Pt2KSe3 in R-3m, No. 166 by DFT (PBE) → formation energy -0.65 eV/atom
MnFeSe2 in P-4m2 by HSE06 hybrid DFT → theoretical band gap 2.58 eV
WZrK2N4 in I-4, No. 82 by r2SCAN meta-GGA → density 4.56 g/cm³, energy above competing phases -12 meV/atom, cohesive energy 5.30 eV/atom
Fe6ScGe6 in P6/mmm, No. 191 by r2SCAN meta-GGA → volume 13.8 Å³/atom; vs experimental value: volume = 13.66 Å³/atom (diffraction)